First-principles data

We ran PBE0 on Na4Br3I (Pm-3m) and found that its volume is 28.8 Å³ per atom.
We ran SOGGA on Zr3Ti2Ag (P4/mmm) and found that its volume is 19.3 Å³ per atom.
When ditungsten nitride (R-3m, No. 166) (at 8 GPa) is calculated with r2SCAN+SOC, the volume is 11.8 Å³ per atom.
When ordered Ge0.5Si0.5C (R3m, No. 160) (+1% uniaxial strain along [0001]) is calculated with PBEsol, the volume is 11.7 Å³ per atom.
We ran PBEsol on SrCa (R-3m) and found that its volume is 46.0 Å³ per atom.
We ran LDA on Sc4AsTe3 (Cmmm) and found that its volume is 22.6 Å³ per atom.
When Al2SiS (I-42d, No. 122) (+2% uniaxial strain along [100]) is calculated with PET-MAD-S 1.6 (machine-learned potential), the volume is 21.7 Å³ per atom.
When Mg6SeS5 (P-62m) is calculated with PBEsol, the volume is 18.0 Å³ per atom.
We ran HSE06 on palladium monosilicide (P4/nmm, No. 129) and found that its volume is 14.1 Å³ per atom. Experimentally, PdSi (Pnma) has a volume of 14.51 Å³/atom (diffraction).
When A15 Ta3Pt is calculated with PET-MAD-S 1.6 (machine-learned potential), the volume is 17.1 Å³ per atom.
When L12 FePt3 (-1.6% biaxial strain in the (001) plane) is calculated with PET-OMat-S (machine-learned potential) (remark: not the ground state), the volume is 14.7 Å³ per atom. Experimentally, unstrained FePt3 (Pm-3m) has a volume of 14.42 Å³/atom (diffraction).
We ran HSEsol on BeHg3S2Te2 (R3m, No. 160) and found that its volume is 26.3 Å³ per atom.
When baddeleyite-type NbNO (+1% biaxial strain in the (010) plane) is calculated with PET-OMat-S+D3(BJ) (machine-learned potential), the volume is 11.0 Å³ per atom. Experiment gives unstrained NbNO (P21/c) a volume of 10.65 Å³/atom (diffraction).
We ran GFN1-xTB (tight binding) on ordered GaP0.75As0.25 (P3m1, No. 156) (-0.5% biaxial strain in the (11-20) plane) and found that its volume is 22.7 Å³ per atom.
When barium azide (Fddd, No. 70) is calculated with LDA (remark: doubtful: it relaxed to a cell whose proportions differ from the given one's by over 8%), the volume is 15.9 Å³ per atom.
We ran MACE-MPA-0 (machine-learned potential) on Nb4Mo3Ru (Pmmm, No. 47) and found that its volume is 16.7 Å³ per atom.
We ran r2SCAN-L on LaRhP (P-6m2) and found that its volume is 20.8 Å³ per atom.
When WAgGa (P4/nmm, No. 129) is calculated with LDA, the volume is 15.3 Å³ per atom.
We ran r2SCAN+rVV10 on V3MoSe2Te6 (P3m1) and found that its volume is 24.4 Å³ per atom.
When HfTaGe (P4/nmm, No. 129) is calculated with mBEEF, the volume is 17.6 Å³ per atom.
We ran PBEsol on Ge2SiC (P-4m2) (+0.75% uniaxial strain along [110]) and found that its volume is 16.3 Å³ per atom.
We ran PBEsol on CaMg7Se8 (F-43m) and found that its volume is 27.1 Å³ per atom.
When CuSn2GaO4 (C2/m, No. 12) is calculated with optB88-vdW, the volume is 15.0 Å³ per atom.
We ran mBEEF on MgCdS2 (R3m) (-1.5% biaxial strain in the (0001) plane) and found that its volume is 23.7 Å³ per atom.